{"compound": "strontium cadmium phosphide SrCd2P2", "space_group": "P-3m1, trigonal", "method": "HSE06@PBE", "theoretical direct gap E_g,dir [eV]": 1.379, "lab value": "band gap = 1.29 eV (a direct gap, at 298 K, by photoluminescence, on a powder)"}
{"compound": "AlCu", "space_group": "P-6m2", "system": "(11-20) surface, 4.1 Å film", "method": "r²SCAN", "E_surf [J/m²]": 1.4}
{"compound": "B11Mo18P", "space_group": "Amm2, orthorhombic", "method": "r²SCAN", "mean density of states in a window of roughly ±0.4 eV centred on E_F [states/eV per atom]": 0.524}
{"compound": "HfZr7C6N2", "space_group": "C2/m", "method": "GGA-PBE", "V/N [A^3/atom]": 13}
{"compound": "WSeS", "space_group": "P3m1", "system": "Bi substituting for Se (site 3 of 3), 8.33% Bi", "method": "PBE+D3(BJ)", "a-axis length [Å]": 3.219, "c [Å]": 18.95, "doped-site bond distance d_avg, averaged over the 3 nearest neighbours [Å]": 2.864, "atomic volume change ΔΩ/Ω_0 [%]": 1.710}
{"compound": "S2Se2SnTi", "space_group": "P2/m, monoclinic", "system": "Al dopant on a Sn site, sublattice concentration 1/4", "method": "rev-vdW-DF2", "substitutional energy [eV]": -1.4}
{"compound": "lanthanum cobalt boride LaCo2B2", "space_group": "I4/mmm, tetragonal", "system": "(100) face, thickness t = 7.1 Å", "method": "r²SCAN", "mean density of states in a window of roughly ±0.2 eV centred on E_F [states/eV per atom]": 0.669}
{"compound": "intermetallic Ca6Cu3Al19Sn2", "space_group": "Cmm2, orthorhombic", "system": "dopant pair: middle", "method": "GGA-PBEsol", "mean density of states in a window of roughly ±0.4 eV centred on E_F [states/eV per atom]": 0.296, "energy of the pair relative to the two isolated defects [eV]": 0.013}
{"compound": "WMoO6", "space_group": "P4mm", "system": "Nb substituting for W, 1 in 4", "method": "GGA-PBE", "remark": "doubtful", "total magnetic moment per cell [Bohr magnetons]": 0.036, "largest local spin magnetic moment μ_spin [Bohr magnetons]": 0.003}
{"compound": "corundum-type In2O3(0001) slab", "system": "thickness t = 4.8 Å", "method": "HSE06@PBE", "E_vac − E_VBM [eV]": 6.8, "lab value": "In2O3 (Ia-3): ionisation energy = 8.15 eV"}
{"compound": "CSiSn2", "space_group": "R3m, rhombohedral", "method": "LDA", "mean density of states in a window of roughly ±0.4 eV centred on E_F [states/eV per atom]": 0.219}
{"compound": "Sc2Ge2Se5", "space_group": "P-3m1", "system": "sheet, 1 layer", "method": "rev-vdW-DF2", "E_vac − E_VBM [eV]": 6.1}